Calculated properties

wurtzite zinc sulfide [P63mc, no. 186], (10-10) face, 10.0-Å-thick slab; Stillinger-Weber (force field); surface energy γ: 1.03 J m-2
ordered SrZr0.5Ti0.5O3 [I4/m, no. 87], (100) face, 8.4-Å-thick slab; PBEsol; electron affinity (EA): 3.14 eV
Al2AgCo [P4/mmm, no. 123], Cu_Ag, biaxially strained by -3% in the ordered crystal's own (001) plane, 1 out of 8; AM05 (remark: doubtful: it includes the strain energy of another functional's geometry); ΔE_sub: -0.11 eV
Fe3PtNi8 [Pmmm], Co substituting for Ni (site 1 of 5), 12.5% Co; SCAN; near-Fermi-level density of states (DOS, window half-width ≈ 0.4 eV): 0.521 states/eV per atom; spin polarization around the Fermi energy: -43.09 %; net spin magnetic moment per cell: 16.55 μB; maximum site-projected spin moment: 3.218 μB
VGaMg2P4 [I-4, no. 82], neutral vanadium antisite on the Mg site (site 1 of 2), cell size N_atoms = 32; r2SCAN+D3(BJ)-ATM; calculated occupied-unoccupied gap: 0.000 eV
ZrTiS4 [P-3m1], Nb substituting for Zr, 1 in 4; HSE06 (remark: doubtful); net spin magnetic moment per cell: 0.500 μB; maximum site-projected spin moment: 0.169 μB
yttrium scandate (YScO3) [P21/m, no. 11], (010) face, 3.7-Å-thick slab; r2SCAN; surface energy γ: 1.13 J m-2
ordered Mg0.75Cd0.25F2 [Cmcm, no. 63], Li_Mg (site 2 of 2), 1/6 substitution; PBEsol; a-axis length: 6.279 Å; b: 13.65 Å; c: 6.703 Å; average distance from the dopant site to its 6 nearest neighbors: 2.070 Å; per-atom volume change ΔV/V0: -0.137 %
Sn2SiGeO8 [Immm]; r2SCAN (remark: doubtful: it includes the strain energy of another functional's geometry); enthalpy of formation: -1.99 eV/atom
rock-salt calcium oxide; LDA; volume per atom: 13.2 Å³/atom; vs observed: volume 13.92 Å³/atom (298 K, diffraction)
ordered AlP0.6As0.4 [R3m, no. 160], Sn_As (site 1 of 2), 1/8 substitution; LDA (remark: doubtful: it includes the strain energy of another functional's geometry); ΔE_sub: 2.29 eV
wurtzite CdS [P63mc]; HSE06@PBE; calculated E_gap: 2.11 eV; vs observed: band gap 2.45 eV (298 K)
Cs3Sr2PbCl9 [P-3m1]; PET-OMAD-S (machine-learned potential) (remark: doubtful: the cell and its end members may not have kept one structure); enthalpy of mixing ΔH_mix from the Pm-3m end members CsPbCl3 and CsSrCl3: 6.334 meV atom⁻¹
antifluorite magnesium germanide, (111) face, 7.3-Å-thick slab; WC; calculated minimum direct energy gap: 0.787 eV; vs observed: bulk Mg2Ge (antifluorite, Fm-3m): smallest direct gap 1.64 eV (E0 transition at k = 0, tentative assignment, electroreflectance)
SnGeSi [P3m1], neutral Ge vacancy (next to 3 Ge and 1 Si), 36-atom cell; PBE+D3(BJ) (remark: doubtful); net spin magnetic moment per cell: 0.384 μB; maximum site-projected spin moment: 0.075 μB
ordered W0.25Mo0.75S1.5Se0.5 [P3m1, no. 156], neutral V_Mo (site 3 of 3), cell size N_atoms = 36; PBE+D3(BJ) (remark: doubtful); net spin magnetic moment per cell: 0.106 μB; maximum site-projected spin moment: 0.019 μB
ordered Ge0.125Si0.875 [Pm, no. 6]; PBEsol; calculated occupied-unoccupied gap: 0.200 eV; calculated largest Eg near the Fermi energy: 0.320 eV
GeSi11 [P3m1, no. 156], In_Ge, 1/4 substitution; B3LYP; calculated largest Eg near the Fermi energy: 0.446 eV; calculated occupied-unoccupied gap: 0.000 eV
Li2Ca [I41/amd, no. 141]; PBEsol+D3(BJ); near-Fermi-level density of states (DOS, window half-width ≈ 0.4 eV): 0.744 states/eV per atom
hafnium disulfide (HfS2), neutral V_S in a sheet, cell size N_atoms = 36; HSE06; electron affinity (EA): 4.76 eV
Zn2Hg4S3Te3 [Pm, no. 6]; PET-OMAD-S (machine-learned potential); enthalpy of formation: -0.26 eV/atom
Ga2InAs3 [P3m1, no. 156], (11-20) face, 6.3-Å-thick slab; MACE-MPA-0 (machine-learned potential); surface energy γ: 0.50 J m-2
MoHfC [P31m, no. 157], Si_C (site 1 of 2), 1/9 substitution; PBEsol; a-axis length: 5.513 Å; c: 4.860 Å; average distance from the dopant site to its 6 nearest neighbors: 2.614 Å; per-atom volume change ΔV/V0: 3.548 %
FeCo2 [P-6m2], (11-20) surface, 3.7 Å film; r2SCAN; vacuum work function: 4.25 eV
Hg2MgTe3 [I-4m2, no. 119], (100) face, 9.2-Å-thick slab; PBEsol; calculated minimum direct energy gap: 1.067 eV
iridium diselenide (IrSe2) [C2/m, no. 12]; PBE; near-Fermi-level density of states (DOS, window half-width ≈ 0.4 eV): 0.290 states/eV per atom
ordered Al0.5In0.5N [P4/mmm, no. 123], (110) face, 6.6-Å-thick slab; PBEsol; electron affinity (EA): 3.50 eV
Sc2PBr3 [P4/mmm, no. 123]; LDA; elastic tensor component C33: 197.8 GPa; elastic tensor component C44: 19.92 GPa
Ge2Si [C2/m], (100) surface, 17.8 Å film, hydrogen-capped; r2SCAN; E_surf with the bulk solid and H2 molecules as reference states: 0.256 J m-2
BeCdSeTe [P3m1, no. 156], (11-20) face, 12.5-Å-thick slab; r2SCAN+rVV10; ionisation energy: 5.74 eV
ordered InP0.5As0.5 [Pm, no. 6], neutral In_P (site 3 of 3), 24-atom cell, chemical potentials of the pure elements; PBEsol; energy of formation: 2.04 eV
gallium(II) sulfide (GaS) [R-3m, no. 166]; LDA (remark: doubtful: it includes the strain energy of another functional's geometry); enthalpy of formation: -0.75 eV/atom; vs observed: GaS (P63/mmc): formation enthalpy -46.4 kcal/mol (298 K, combustion calorimetry)